First-principles data

cubic ZrNbRu2(1 1 0) surface (#225), film thickness 6.7 Å / DFT (r2SCAN) / mean nearest-neighbour distance 2.701 Å / film thickness measured between the outermost atomic centers 4.857 Å / shortest interatomic distance d_min 2.622 Å
rhombohedral Ta5Nb2Ni6 (#166) / PET-OMat-S (machine-learned potential) / ΔE_f -0.27 eV per atom
monoclinic SrP4 (#14), neutral interstitial P, calculated in a cell of 30 atoms / DSH (remark: doubtful: the moment doesn't fit the electron count, so bands are partly filled on this k-mesh) / computed maximum gap around the Fermi energy 0.727 eV / computed electronic gap between occupied and empty levels 0.000 eV / total spin moment m_s of the cell 0.500 Bohr magnetons / maximum local spin moment 0.112 Bohr magnetons
monoclinic TeS2 (#5), 2D sheet, 4-layer stack / DFT (LDA) / electron affinity (EA) 4.30 eV
rhombohedral perovskite BiAlO3 / hybrid DFT (HSE06) / computed maximum gap around the Fermi energy 4.224 eV / computed electronic gap between occupied and empty levels 4.224 eV
SrAuP (P213) / hybrid DFT (HSE06) / ΔE_f -0.88 eV per atom
M-type LuTaO4, Fe substitutional on Ta, substitution level 1/4 / r2SCAN+rVV10 / total spin moment m_s of the cell 3 Bohr magnetons / maximum local spin moment 2.401 Bohr magnetons
SrAuSbTe3 (P21/m) / WC / computed maximum gap around the Fermi energy 0.322 eV / computed electronic gap between occupied and empty levels 0.322 eV
tetragonal Cu8Sb (#139), neutral Cu vacancy (next to 11 Cu and 1 Sb), Cu-rich case, periodic cell with 27 atoms / hybrid DFT (HSE06) (remark: doubtful: it includes the strain energy of another functional's geometry) / defect formation energy 0.88 eV
tetragonal LaSc2Ni (#123) / DFT-PBEsol / C13 38.82 GPa / C33 80.00 GPa / C44 33.79 GPa / Hill-averaged Poisson ratio 0.284 / speed of sound (longitudinal, polycrystalline) 4.271 km/s / aggregate shear-wave velocity V_S 2.346 km/s
hexagonal Sr2Ag3In6(10-10) surface (#189), film thickness 14.6 Å / DFT (r2SCAN) (remark: doubtful) / density of states within about 0.2 eV of the Fermi energy 0.330 states/eV per atom
tetragonal CeScSi (#139) / DFT (r2SCAN) (remark: doubtful: the cell isn't fully relaxed) / average volume per atom 23.9 Å³ per atom [measured: volume 24.26 Å³/atom (diffraction)]